Computed values

DFT-PBEsol predicts that LaBiFe$_2$O$_6$ in R3 ((0001)-plane biaxial strain: +0.8%) has a net magnetization of 0.60 Bohr magnetons per atom.
rSCAN predicts that AlB2-type ZrB$_2$ in P6/mmm ((0001)-plane biaxial strain: -3.6%) has an electronic DOS in a window of about ±0.2 eV centered on the Fermi energy of 0.089 states/eV per atom, a total energy per atom referenced to zero strain of 50.35 meV atom⁻¹ and a half-trace of the in-plane stress tensor (compression negative) of -23.07 GPa.
DFT-r2SCAN gives Ba$_3$Ti$_2$SnO$_9$ in Cmmm (under an applied pressure of 10 GPa) a cell volume per atom of 12.6 A^3/atom.
DFT-PBEsol predicts that a 2D sheet of VReS4 has an electron effective mass m* of 0.52 m0.
DFT-r2SCAN gives Fe2CoPd in P4/mmm an electronic DOS in a window of about ±0.4 eV centered on the Fermi energy of 0.567 states/eV per atom, a spin polarization around the Fermi energy of -57.03 % and a largest atomic spin magnetic moment of 3.212 μB.
DFT-PBE predicts that Sn$_2$PbSi in Pmm2 ((001)-plane biaxial strain: -1.5%) has a cell volume per atom of 33.4 A^3/atom.
DFT-PBEsol gives Pd$_2$GeSi in P2$_1$/m ((010)-plane biaxial strain: +2.25%) an electronic DOS in a window of about ±0.2 eV centered on the Fermi energy of 0.277 states/eV per atom, a total energy per atom referenced to zero strain of 3.533 meV atom⁻¹ and a half-trace of the in-plane stress tensor (compression negative) of 1.849 GPa.
MACE-MPA-0+D3(BJ) (machine-learned potential) predicts that SiSSe in P3m1 has a c$_{44}$ of 5.60 GPa.
DFT-PBE predicts that Li$_2$HfWO$_6$ in C2 has a cell volume per atom of 12.6 A^3/atom.
MACE-MPA-0 (machine-learned potential) gives KYTi$_2$O$_6$ in P4/mmm a heat of formation of -3.12 eV atom⁻¹.
SevenNet-l3i5 (machine-learned potential) gives Co$_4$AgCu$_3$ in I4/mmm (uniaxial strain ∥ [001]: +2.4%, transverse dimensions constant) a total energy per atom referenced to zero strain of 5.335 meV atom⁻¹ and a uniaxial stress (+ tensile, − compressive) of 5.709 GPa.
PET-OMat-S (machine-learned potential) gives GeSc2TeS3 in Imm2 (+1.2% biaxial strain in the (001) plane) a total energy per atom referenced to zero strain of 2.568 meV atom⁻¹ and a half-trace of the in-plane stress tensor (compression negative) of 1.444 GPa.
DFT-PBE predicts that Sr$_2$ZrO$_4$ in Pbam ((010)-plane biaxial strain: -1%) has an electron effective mass m* of 0.73 m0.
Measurements on NiAs (NiAs type, P63/mmc) at ambient pressure find a = 3.61, c = 5.02 Å. Measurements on NiAs (niccolite, P63/mmc) at ambient pressure find a density of 7.57 g/cm³ (273 K). DFT-PBEsol gives nickeline (NiAs) in P63/mmc (at 15 GPa) a unit-cell parameter a of 3.504 Å, a lattice constant c of 4.817 Å, a mass per unit volume of 8.662 g/cm³, an average nearest-neighbour interatomic distance of 2.355 Å, a minimum first-shell distance around As of 2.355 Å and a distance from As to its farthest first-shell neighbor of 2.355 Å.
DFT-PBEsol predicts that Ga$_5$AlN$_6$ in Cm ((010) plane strained biaxially by +2.4%, remaining dimensions unchanged) has an electron effective mass m* of 0.16 m0.
r²SCAN+D3(BJ) gives NbTiS$_4$ in P$\bar{6}$m2 (under +3.38% shear between [11$\bar{2}$0] and [1$\bar{1}$00]) an electronic DOS in a window of about ±0.2 eV centered on the Fermi energy of 0.471 states/eV per atom, a total energy per atom referenced to zero strain of 4.084 meV atom⁻¹ and a shear stress τ of 1.974 GPa.
PBE+D3(BJ) gives SiPbN$_2$F$_2$ in Cmmm (remark: doubtful) a unit-cell parameter a of 6.388 Å, a b-axis lattice constant of 7.606 Å and a mean distance d$_{avg}$ of the 6 nearest atoms from the Pb site of 2.329 Å.
optB88-vdW gives ScAsSe$_2$Te in R3m a hole effective mass m$_h$* harmonically averaged over directions of 0.835 m0.
DFT-PBEsol gives AgNaCl2 in R-3m (remark: doubtful) a hole effective mass m$_h$* harmonically averaged over directions of 1.381 m0.
DFT-PBE gives MgCuPCl in I$\bar{4}$m2 a mass per unit volume of 3.396 g/cm³, an average nearest-neighbour interatomic distance of 2.498 Å, a unit-cell parameter a of 4.942 Å, a lattice constant c of 12.36 Å and a mean distance d$_{avg}$ of the 2 nearest atoms from the P site of 2.495 Å.
PET-OMAD-S (machine-learned potential) predicts that AgCuAl$_3$ in Cm has a B$_0$ of 99 GPa.
DFT-PBE predicts that a 2D form of HfSnSe$_2$Te$_2$ (uniaxial strain ε$_{yy}$ = +1%, y in-plane and ⊥ shortest lattice vector) has a unit-cell parameter a of 3.864 Å, a b-axis lattice constant of 7.094 Å, an average nearest-neighbour interatomic distance of 2.762 Å, a thickness between the outermost atoms of 3.411 Å, a minimum first-shell distance around Se of 2.626 Å and a distance from Se to its farthest first-shell neighbor of 2.989 Å.
HSE06@PBE predicts that Ta3NbO10 in Pm has a theoretical lowest direct bandgap of 4.340 eV.
Measurements on unstrained InAs (zinc blende, F-43m) find a highest zone-centre phonon of 218.7 cm⁻¹ (300 K, micro-Raman backscattering). GFN1-xTB (tight binding) gives ZB InAs ((110)-plane biaxial strain: +2%) (remark: without LO-TO splitting) a top zone-centre optical mode of 221 cm-1.
DFT-PBE gives In4SbP3 in P-43m (remark: doubtful; without LO-TO splitting) a top zone-centre optical mode of 284 cm-1.
DFT-PBE gives Ti in Im$\bar{3}$m an electronic DOS in a window of about ±0.2 eV centered on the Fermi energy of 2.285 states/eV per atom, an average Fermi velocity of 2.993 10⁵ m/s, a c$_{11}$ of 96.18 GPa, a c$_{12}$ of 114.8 GPa and a c$_{44}$ of 39.44 GPa.
SCAN gives PtNiGe$_2$ in P2$_1$/m ((001)-plane biaxial strain: -0.5%) an electronic DOS in a window of about ±0.2 eV centered on the Fermi energy of 0.348 states/eV per atom.
optB88-vdW gives Ru$_5$Co$_3$Al$_8$ in Pmmm (remark: doubtful: it includes the strain energy of another functional's geometry) a heat of formation of -0.59 eV atom⁻¹.
PET-OMAD-S (machine-learned potential) predicts that AuPd$_2$ in P$\bar{3}$m1 (remark: without LO-TO splitting) has a top zone-centre optical mode of 196 cm-1.
DFT-PBE predicts that WO3 in Pm-3m has an energy per atom referenced to the P21/c structure of 27.69 meV atom⁻¹.
MACE-MPA-0 (machine-learned potential) predicts that Ge2In2STe4 in Cm (at 4 GPa) has a cell volume per atom of 26.2 A^3/atom.
PET-OMAD-S (machine-learned potential) gives InGa in I-4m2 a heat of formation of 0.10 eV atom⁻¹.